First-principles data

compound; symmetry; system; functional; remark; result; observed
monoclinic silicon carbide; C2/m, No. 12; -; r2SCAN; -; volume 10.8 Å³/atom; SiC (R3m): volume 10.36 Å³/atom (diffraction)
C14 TaCo2; -; FM state; PBE; -; volume 12.7 Å³/atom; TaCo2 (Fd-3m): volume 12.59 Å³/atom (diffraction)
monoclinic Ti2CuAl3; Cm, No. 8; -0.75% equibiaxial strain in (010); r2SCAN; -; "longest distance from Ti to its first shell of neighbours 2.942 Å; strain normal to the (010) plane 0.764 %"; -
tetragonal Mo5RuAl2; P-4m2, No. 115; +0.8% equibiaxial strain in (110); SevenNet-0 (machine-learned potential); -; "energy relative to the unstrained cell 1.843 meV/atom; mean in-plane stress, positive in tension 2.421 GPa"; -
tetragonal Al2SbAs; P-4m2, No. 115; -; r2SCAN; -; formation energy -0.41 eV/atom; -
LiI; Fm-3m; at 3 GPa; PBEsol; -; volume 23.1 Å³/atom; LiI (Fm-3m) at ambient pressure: volume 27.00 Å³/atom (diffraction)
tetragonal arsenic pentafluoride; I4/m, No. 87; +0.8% equibiaxial strain in (001); PBE+D3; doubtful: it relaxed to a cell whose proportions differ from the given one's by over 8%; "energy relative to the unstrained cell 0.481 meV/atom; mean in-plane stress, positive in tension 0.723 GPa"; -
trigonal PbTaCSn; P3m1, No. 156; lattice parameters set to GeTaCSn values; PBE; -; density of states within about 0.2 eV of the Fermi level 0.564 states/eV per atom; -
Al2NP; P3m1; -2.4% biaxial strain in the (0001) plane; PBEsol; -; lowest optical phonon at the zone centre (negative if imaginary) 142.7 cm⁻¹; -
tetragonal In4AlPSb4; P4mm, No. 99; -; LDA; -; formation energy 0.11 eV/atom; -
rhombohedral InGaPBi; R3m, No. 160; -; PBE; -; "elastic constant C33 88.56 GPa; elastic constant C44 20.28 GPa"; -
tetragonal CeIrSi3; I4mm, No. 107; -; PBE; -; volume 17.6 Å³/atom; -
orthorhombic PZT 50/50; Pmm2, No. 25; starting from the Pm structure; PBEsol+U; -; energy relative to the Pmm2 structure 0.00 meV/atom; -
orthorhombic bismuth oxide bromide; Pnma, No. 62; +1.5% equibiaxial strain in (001); r2SCAN; -; mean electron effective mass 0.61 m_e; -
monoclinic PdNi3Si4; Pm, No. 6; +0.5% [100] uniaxial strain; PBE; -; "longest distance from Ni to its first shell of neighbours 2.784 Å; mean transverse strain -0.155 %"; -
zinc-blende cadmium selenide; -; +2% equibiaxial strain in (001); r2SCAN+rVV10; -; "hole mass (harmonic mean over directions) 0.211 m_e; energy relative to the unstrained cell 2.612 meV/atom; mean in-plane stress, positive in tension 0.739 GPa"; unstrained CdSe (P63mc): hole mass 0.6 m_e (density-of-states)
α-diselenium dibromide; -; at 2 GPa; rev-vdW-DF2; -; "lattice constant a 16.07 Å; lattice constant b 6.336 Å; lattice constant c 4.009 Å; density 5.171 g/cm³; mean distance to the nearest neighbour 2.495 Å; shortest distance from Br to its first shell of neighbours 2.526 Å"; SeBr (Aea2): a = 14.069, b = 6.744, c = 5.309 Å (diffraction, on the paper's own axes)
hexagonal Pd2Ge; P6_3/mmc, No. 194; at 4.5 GPa; r2SCAN; -; density of states within about 0.2 eV of the Fermi level 0.473 states/eV per atom; -
tetragonal BaZrIn6; P4/mmm, No. 123; -1% [001] uniaxial strain; PET-MAD-S 1.6 (machine-learned potential); -; "energy relative to the unstrained cell 0.565 meV/atom; uniaxial stress, positive in tension -0.673 GPa"; -
cubic Pb2FeCoO6; Fm-3m, No. 225; -; rSCAN; -; "density of states within about 0.2 eV of the Fermi level 0.493 states/eV per atom; spin polarisation near the Fermi level -28.61 %; largest spin moment on one atom 3.042 μB"; -
rhombohedral VMoC2; R-3m, No. 166; -; PBE; doubtful: it includes the strain energy of another functional's geometry; formation energy -0.23 eV/atom; -
h-boron nitride; -; -; GW (G₀W₀@PBE); -; calculated band gap 4.96 eV; band gap 6.0 eV (hexagonal, direct)
monoclinic Ga2AlN3; Cm, No. 8; +3% [100] uniaxial strain; PBEsol; -; volume 11.2 Å³/atom; -
MgGa2SiO6; P-6m2; at 3 GPa; HSE03; -; calculated smallest direct gap 1.968 eV; -
tetragonal NaMgAs; P4/nmm, No. 129; at 1 GPa; PBEsol; -; volume 22.1 Å³/atom; NaMgAs (P4/nmm) at ambient pressure: volume 23.18 Å³/atom (diffraction)
gallium(II) telluride; -; two-dimensional crystal; WC; -; mean electron effective mass 0.29 m_e; -
hexagonal Ba2Hf2P3Cl3; P-6m2, No. 187; -; PET-OMAD-S (machine-learned potential); -; lowest optical phonon at the zone centre (negative if imaginary) 11.78 cm⁻¹; -
Sr2HfRuO6; I4/m; -; r2SCAN; -; "density of states within about 0.4 eV of the Fermi level 0.243 states/eV per atom; spin polarisation near the Fermi level -99.94 %; largest spin moment on one atom 1.162 μB"; -
PtCuAl2; P4mm; -; EAM (force field); doubtful: it relaxed to a cell whose proportions differ from the given one's by over 8%; lowest optical phonon at the zone centre (negative if imaginary) 107.1 cm⁻¹; -
monoclinic SnSTe; P2_1/m, No. 11; +1% equibiaxial strain in (010); PBE+D3(BJ); -; "lattice constant a 6.159 Å; lattice constant b 3.840 Å; lattice constant c 6.809 Å; density 5.746 g/cm³; mean distance to the nearest neighbour 2.724 Å; shortest distance from Sn to its first shell of neighbours 2.617 Å"; -
orthorhombic YScInN3; Imm2, No. 44; lattice parameters set to YScGaN3 values; PBE; -; calculated band gap 1.18 eV; -
monoclinic Sn2ZrSiGe4; Pm, No. 6; -; PBEsol; -; volume 26.7 Å³/atom; -